AM05 gives tetragonal NiLiPd6Pt4 (space group #139) a calculated band gap of 0.00 eV.

r²SCAN gives monoclinic Ba2SiS2Se2 (space group #11) a formation energy of -1.83 eV/atom.

r²SCAN predicts that monoclinic Cu4ScY (space group #12) has a density of states within about 0.2 eV of the Fermi level of 0.377 states/eV per atom, a shear modulus (Hill average) of 27.92 GPa, a Young's modulus (Hill average) of 75.57 GPa, a Poisson's ratio (Hill average) of 0.353, a longitudinal speed of sound in a polycrystal of 4.312 km/s and a transverse speed of sound in a polycrystal of 2.055 km/s.

r²SCAN predicts that monoclinic Zn2HgCdS4 (space group #8) (-0.75% uniaxial strain along [010]) has a lowest optical phonon at the zone centre (negative if imaginary) of 25.61 cm⁻¹, a mean electronic relative permittivity of 6.104 and a long-wavelength refractive index (mean over directions) of 2.471.

r²SCAN predicts that tetragonal Ag4Cl3Br (space group #121) (-0.75% uniaxial strain along [001]) has a mean transverse strain of 0.357 %.

r²SCAN predicts that tetragonal Al2RhRu3Ti2 (space group #119) has a formation energy of -0.95 eV/atom.

r²SCAN predicts that sulvanite copper niobium sulfide has a lowest optical phonon at the zone centre (negative if imaginary) of 87.37 cm⁻¹, a mean lattice thermal conductivity at 300 K of 4.397 W/(m K) and a mean lattice thermal conductivity at 300 K with a single isotope of each element of 4.431 W/(m K). Experimentally, it has a thermal conductivity of 2.71 W/(m K) (polycrystal, 323 K, laser flash).

PET-OMAD-S (machine-learned potential) predicts that tetragonal In3CuSb2Te2 (space group #115) (-1% uniaxial strain along [100]) has a lowest optical phonon at the zone centre (negative if imaginary) of 37.03 cm⁻¹.